Simulation summary

Task: estimate the DFT (PBEsol) result for AlBaGa2Zn in I-4m2, tetragonal.
Answer: volume per atom 21.4 A^3/atom

Task: estimate the DFT (PBEsol) result for BIr3Sm in Pm-3m, cubic (+0.75% (001) biaxial strain).
Answer: volume per atom 15.1 A^3/atom

Q: What does PET-OMat-S (machine-learned potential) give for Ag2MgS4Sn in I-42m, tetragonal?
A: The volume per atom is 24.4 A^3/atom.

Q: What does DFT (PBEsol) give for Nb10PdPt in C2/m?
A: The volume per atom is 17.0 A^3/atom.

Task: estimate the rSCAN result for fluorite-type PtSn2 in Fm-3m.
Answer: volume per atom 22.7 A^3/atom
In experiments on it, the volume is 22.25 Å³/atom (diffraction).

Q: What does DFT (r2SCAN) give for CrMnTa2 in Fm-3m, cubic?
A: The volume per atom is 14.4 A^3/atom.

Q: What does r2SCAN+SOC give for Mo5Ti3 in P4/mmm, tetragonal?
A: The volume per atom is 15.7 A^3/atom.

Q: What does PET-OMAD-S (machine-learned potential) give for Ta5AgIn4 in P4/mmm?
A: The volume per atom is 18.4 A^3/atom.

Q: What does r2SCAN+D3(BJ) give for C12Cl8N4Se2 in C2/m, monoclinic?
A: The volume per atom is 17.4 A^3/atom.

Q: What does DFT (r2SCAN) give for CuI6Na in P-1, triclinic?
A: The volume per atom is 42.8 A^3/atom.

Task: estimate the DFT (r2SCAN) result for AlInLi2SSe3 in P1, triclinic.
Answer: volume per atom 23.8 A^3/atom

Task: estimate the hybrid DFT (HSE06) result for Au3V in Pm-3m, cubic.
Answer: volume per atom 17.5 A^3/atom

Task: estimate the r2SCAN+D3(BJ) result for Pt3Se8Ta in C2/m, monoclinic (uniaxially strained by -0.8% along [001]).
Answer: volume per atom 22.1 A^3/atom

Task: estimate the SevenNet-0 (machine-learned potential) result for C2Li2N2SSe in P1, triclinic.
Answer: volume per atom 22.9 A^3/atom

Q: What does DFT (r2SCAN) give for Ge3Se2SnTe2 in P4mm, tetragonal?
A: The volume per atom is 26.5 A^3/atom.

Q: What does DFT (r2SCAN) give for Ga3InP2Sb2 in Cmm2, orthorhombic (uniaxially strained by -3% along [100])?
A: The volume per atom is 25.3 A^3/atom.